Computed values

| Formula | Space group | Case | Functional | Remark | CBM depth below vacuum [eV] | experiment |
|---|---|---|---|---|---|---|
| zinc-blende indium phosphide(110) surface | F-43m, cubic | 22.8 Å thick layer | GGA-PBEsol | - | 4.31 | electron affinity = 4.38 eV (single crystal, (110) face, photoelectric threshold minus gap) |
| B2 rubidium bromide(110) surface | - | 8.6 Å thick layer | GGA-PBE | - | 1.18 | - |
| Sn2SiGe3(010) surface | Cm, monoclinic | H-capped slab of thickness 8.4 Å | GGA-PBE | - | 3.22 | - |
| Cd2I3Cl | R-3m | sheet, 3 layers | HSE06@PBE | - | 4.00 | - |
| orthorhombic germanium selenide | - | isolated sheet, N = 3 layers | HSE06@PBE | - | 3.43 | GeSe (Pnma): electron affinity = 4.27 eV (ionisation energy less the band gap) |
| beta-indium monoselenide | - | isolated sheet, N = 2 layers | rVV10 | - | 5.01 | InSe (layered, R3m): electron affinity = 4.45 eV (few layers) |
| tetragonal silver gallium sulfide(110) surface | - | 4.1 Å thick layer | GGA-PBE | - | 3.90 | - |
| monoclinic calcium carbide-II(010) surface | - | 4.1 Å thick layer | LDA | - | 2.68 | - |
| aluminum nitride (AlN) | Fm-3m, cubic | (110)-oriented surface, 8.6 Å thick layer | SCAN | - | 3.38 | AlN (wurtzite, P63mc): electron affinity = 1.9 eV (298 K) |
| Ga2PSb(11-20) surface | P3m1, trigonal | 6.1 Å thick layer | GGA-PBE | - | 4.53 | - |
| W2Se3Te | C2/m | sheet, 2 layers | GGA-PBE | - | 3.84 | - |
| WMo2S6 | Cm, monoclinic | isolated sheet, 1 monolayer | HSE06@PBE | - | 3.75 | - |
| Al2PAs | R3m | (11-20) surface, 7.9 Å film | HSE06@PBE | - | 3.99 | - |
| γ-tellurium dioxide(010) surface | - | 7.7 Å thick layer | GGA-PBE | - | 2.82 | - |
| GaAl2As3(010) surface | Imm2, orthorhombic | 6.1 Å thick layer | SCAN | - | 4.83 | - |
| GaAlN2 | Pmn21 | (100) surface, 9.4 Å film | GGA-PBE | - | 3.40 | - |
| silica (SiO2) | Pna21, orthorhombic | (010)-oriented surface, 7.0 Å thick layer | GGA-PBEsol | - | 4.36 | SiO2 (phase not stated): electron affinity = 0.9 eV |
| tetragonal TlInSe2 | I4/mcm | (101) surface, 7.8 Å film | HSE06@PBE | - | 3.40 | - |
| CsLaCdN2(100) surface | Cmc21, orthorhombic | 7.4 Å thick layer | GGA-PBE | - | 1.54 | - |
| HfZrS4 | C2/m, monoclinic | isolated sheet, N = 2 layers | LDA | - | 5.56 | - |
| InGaS2 | R3m, rhombohedral | isolated sheet, N = 3 layers | HSE06@PBE | doubtful | 4.79 | - |
| CdZnSSe | P3m1 | (11-20) surface, 8.1 Å film | LAK | - | 3.66 | - |
| 1T-hafnium diselenide | - | isolated sheet, N = 2 layers | WC | - | 5.11 | - |
| sodium hexafluoroarsenate (NaAsF6) | - | (001) thin film, thickness t ≈ 8 Å (ordered-cell indices), Br substitution at the outermost F sites | LAK | - | 4.10 | - |
| YNbO4 | P2/c | (010) surface, 10.8 Å film | GGA-PBEsol | - | 3.91 | - |
| CaMgGe2Si2(11-20) surface | R3m, rhombohedral | 7.7 Å thick layer | GGA-PBE | - | 3.93 | - |
| Mo2Se2STe | - | isolated sheet | HSE | - | 3.80 | - |
| zirconium titanate (ZrTiO4) | P2/c, monoclinic | (001)-oriented surface, 7.7 Å thick layer | vdW-DF-C09 | - | 3.61 | - |
| zinc-blende gallium nitride(110) surface | - | 20.7 Å thick layer | optB86b-vdW | - | 4.40 | GaN (wurtzite, P63mc): electron affinity = 4.2 eV |
| Ga2Al3Sb5 | C2 | (100) surface, 19.4 Å film | HSE06@PBE | - | 3.91 | - |
| t-hafnium oxide(100) surface | - | 5.3 Å thick layer | HSE06@PBE | - | 1.63 | HfO2 (phase not stated): electron affinity = 2.5 eV |
| HfSSe | P3m1, trigonal | isolated sheet, 1 monolayer | LDA | doubtful | 5.44 | - |